Calculated properties

According to vdW-DF-cx, the Pd_Ta defect in M-yttrium tantalate (C2/c) (1 in 4) (remark: doubtful: it includes the strain energy of another functional's geometry) has a substitution energy of 11.08 eV.
According to LDA, the Ga_Al defect (site 2 of 3) in InAl3N2P2 (P3m1) (1 in 12) (remark: doubtful: it includes the strain energy of another functional's geometry) has a substitution energy of 1.10 eV.
At the LDA level, a two-dimensional structure of V2Sn2S3Se5 (Cm) (2 layers) shows a net moment of 0.00 μB per atom.
According to MACE-MPA-0 (machine-learned potential), Ta substituting for Hf in HfTe5 (Cmcm) (1 in 6) (remark: doubtful: it includes the strain energy of another functional's geometry) has a substitution energy of 1.46 eV.
According to HSE06, a neutral Ni-on-Zr antisite (10-fold site) in Zr3Ni4Sb2As2 (Fmm2) (33-atom cell, from the pure elements) (remark: doubtful: it includes the strain energy of another functional's geometry) has a defect formation energy of 3.79 eV.
At the HSE06 level, the (010) surface of MgZn4O5 (Immm) (4.3 Å film) shows a surface energy of 0.74 J/m².
According to sX-LDA, MgNiN (P4/mmm) has a theoretical band gap of 0.00 eV.
According to r2SCAN, the (110) surface of Ag4Zn5Al (P4/mmm) (5.9 Å film) (remark: doubtful) has a density of states within about 0.2 eV of the Fermi level of 0.336 states/eV per atom.
At the r²SCAN+SOC level, the (10-10) face of La3RhPt2In3 (P-62m) (6.6 Å film) (remark: doubtful: it includes the strain energy of another functional's geometry) shows a surface energy of 1.18 J/m².
At the HLE17 level, the (001) face of Hf2Sb (I4/mmm) (14.2 Å film) shows a density of states within about 0.2 eV of the Fermi level of 1.219 states/eV per atom.
According to mBEEF, Nb4Sn3 (I4/mmm) has a density of states within about 0.2 eV of the Fermi level of 0.649 states/eV per atom.
At the HSE06 level, the (11-20) surface of NaYTl2Cl6 (R-3) (15.0 Å film) shows a theoretical smallest direct gap of 4.778 eV.
At the BEEF-vdW level, a (100)-oriented slab of ScRhPtIn (about 11 Å thick, with Sn for the outermost In) shows a theoretical band gap of 0.00 eV.
At the HSE06+D3(BJ) level, Bi substituting for Mo in W2MoS4Se2 (P-6m2) (1 in 4) (remark: doubtful: it includes the strain energy of another functional's geometry) shows a substitution energy of 6.85 eV.
According to PET-OMAD-S (machine-learned potential), the (010) surface of Ag2Te3 (Immm) (4.3 Å film) has a surface energy of 0.49 J/m².
At the MACE-MPA-0 (machine-learned potential) level, Ga substituting for Nb (site 3 of 3) in BaNb7O9 (P4/mmm) (1 in 14) shows a substitution energy of 2.16 eV.
At the PBEsol level, a neutral O vacancy (site 2 of 2) in Ba2RuAlO6 (R-3m) (40-atom cell, from the pure elements) (remark: not the ground state) shows a defect formation energy of 3.35 eV.
According to r2SCAN, a neutral Te-on-Se antisite (site 2 of 2) in Zn6Se5Te (P31m) (36-atom cell, from the pure elements) has a defect formation energy of 0.77 eV.
At the BEEF-vdW level, the (100) surface of CoPdSi (P4/nmm) (10.5 Å film) shows a net moment of 0.11 μB per atom.
At the LDA level, a two-dimensional structure of ordered WS1.4Se0.6 (Cm) (2 layers) shows a theoretical smallest direct gap of 1.703 eV. In the lab, WS1.4Se0.6 (alloy, P63/mmc) shows an optical gap of 1.81 eV (1 layer, micro-photoluminescence peak).
According to r2SCAN, the Ru_Ir defect (next to 2 Fe, 8 Ir and 2 Pt) in FeIr6Pt (P4/mmm) (1 in 24) (remark: doubtful) has a substitution energy of 0.02 eV.
At the rev-vdW-DF2 level, a (001)-oriented slab of Ti5O2 (about 8 Å thick, with Hf for the outermost Ti) shows a theoretical band gap of 0.00 eV.
At the HSE06 level, the (100) surface of Sr2ZrTiO6 (I4/m) (5.6 Å film) shows an ionization potential of 6.42 eV.
At the PBEsol+SOC level, ZrTaCo3Ni (R3m) shows a net moment of 0.05 μB per atom.
According to r2SCAN, the (010) surface of TiRh2 (Cmmm) (11.8 Å film) has a work function of 4.90 eV.
According to HSE06, ordered Cd0.25Hg0.75Te (I-42m) has a volume of 35.3 Å³ per atom.
According to HSE06, the (100) face of YAuBi2 (P4/nmm) (9.2 Å film) (remark: doubtful) has a density of states within about 0.2 eV of the Fermi level of 0.403 states/eV per atom.
According to rVV10+SOC, BaBePH (P3m1) has a mean electron mass of 0.87 electron masses.
According to WC, K2CdN12 (C2/m) has a theoretical widest gap near the Fermi level of 3.066 eV and a theoretical gap between filled and empty levels of 3.066 eV.
According to HSE06, InAl5N6 (P3m1) has a theoretical widest gap near the Fermi level of 2.641 eV and a theoretical gap between filled and empty levels of 2.641 eV.
According to r²SCAN+rVV10, HfZrCo2Ni2In2 (P-4m2) has a density of states within about 0.4 eV of the Fermi level of 0.287 states/eV per atom, a spin polarisation near the Fermi level of 34.87 % and a largest spin moment on one atom of 1.582 μB.
At the AM05 level, Fe substituting for Ru in Ca2RuNiGe2 (P-4m2) (1 in 4) shows a density of states within about 0.4 eV of the Fermi level of 0.677 states/eV per atom, a spin polarisation near the Fermi level of 2.05 %, a net spin moment of the cell of 1.931 μB and a largest spin moment on one atom of 1.859 μB.